1. Sr2YTaO6 (No. 14), lattice parameters and atomic positions from r2SCAN+rVV10: r2SCAN high-frequency dielectric constant ε∞ 4.04
2. BiCuOSe (P4/nmm): HSE06 θ_Debye 264 K [experiment: Debye temperature = 243 K (298 K, from elastic constants)]
3. hexagonal MnPtGa (No. 194): PBE0 spin moment at the Mn site 4.32 μB
4. orthorhombic ZnSiN2, r2SCAN-optimized structure: HSE06 calculated band gap 4.86 eV
5. phenakite (Be2SiO4): PBE a-axis lattice constant 12.591 Å, lattice constant c 8.324 Å [experiment: a = 12.472, c = 8.252 Å (phenacite)]
6. BaSnS2 (P21/c), on the r2SCAN+rVV10 structure: G0W0@r²SCAN calculated minimum vertical gap between the valence and conduction bands 2.97 eV [experiment: band gap = 2.4 eV (monoclinic)]
7. BaSO4 (Pnma): BLYP a-axis lattice constant 9.073 Å, b 5.664 Å, lattice constant c 7.344 Å [experiment: a = 8.884, b = 5.456, c = 7.157 Å (diffraction, on the paper's own axes)]
8. OsO4 (No. 15): PET-MAD (a learned potential that was trained on r²SCAN), at its own relaxed structure and not DFT's E_f -1.01 eV/atom [experiment: formation enthalpy = -94.2 kcal/mol (yellow, 298 K)]
9. B2 ZrIr: MS2 a-axis lattice constant 3.276 Å [experiment: a = 3.318 Å (diffraction)]
10. BaZnF4 (Cmc21): optB86b-vdW E_f -3.25 eV/atom
11. CrB-type ZrPt: optB88-vdW a-axis lattice constant 3.463 Å, b 10.409 Å, lattice constant c 4.292 Å
12. KV2O4(IO3)3 (No. 46): PBE calculated band gap 1.64 eV
13. CuSO4·5H2O (No. 2): r²SCAN+U+rVV10 spin moment at the Cu site 0.80 μB
14. HfAu2 (No. 139): AM05 E_f -0.60 eV/atom
15. C15 ZrCo2 (Fd-3m): rev-vdW-DF2 V/N 13.4 Å^3/atom [experiment: volume = 13.89 Å³/atom (diffraction)]
16. NdTe2 (P4/nmm): optB86b-vdW V/N 30.4 Å^3/atom [experiment: volume = 29.30 Å³/atom (diffraction)]
17. BaSn5 (No. 191): r²SCAN+rVV10, corrected for spin-orbit coupling E_f -0.33 eV/atom
18. C15 GdFe2: B3LYP V/N 17.7 Å^3/atom
19. Co2Si (No. 62): LDA E_f -0.58 eV/atom [experiment: formation enthalpy = -123 kJ/mol (give or take 0.021, at 298 K, by Knudsen effusion mass spectrometry)]
20. ilmenite-type MnTiO3: PBEsol lattice constant c 14.085 Å [experiment: a = 5.155, c = 14.18 Å (pyrophanite, ilmenite type, 298 K, X-ray diffraction)]
21. EuZn2P2 (No. 164): PBEsol V/N 18.8 Å^3/atom
22. millerite (NiS) (No. 160): PBE+D3 (remark: D3 may have made this false) net spin moment 0.00 Bohr magnetons per atom
23. KOH (No. 14): PET-MAD (a learned potential that was trained on r²SCAN), at its own relaxed structure and not DFT's V/N 13.6 Å^3/atom [experiment: volume = 14.04 Å³/atom (diffraction)]
24. CsGdCdSe3 (Cmcm): AM05 spin moment at the Gd site 6.88 μB